Simulation summary

r2SCAN run on rutile GeO2 finished: cell volume per atom = 9 Å^3/atom; vs observed: volume 9.26 Å³/atom (diffraction)
r2SCAN run on TlZnGd (P6_3/mmc, no. 194) finished: cell volume per atom = 23 Å^3/atom